formula & space group & system & functional & result & lab value \\
\hline
AgCuTi$_2$ & P3m1 & at the lattice parameters of AgCuAl$_2$ & r²SCAN & ab-plane ρ × λ 25.88 10⁻¹⁶ Ω m²; out-of-plane (c-axis) ρλ product 31.33 10⁻¹⁶ Ω m² & - \\
wurtzite indium(III) nitride & - & under 4.5 GPa pressure & AM05 & volume 15.1 Å³ per atom & InN (P63mc) at ambient pressure: volume 15.39 Å³/atom (diffraction) \\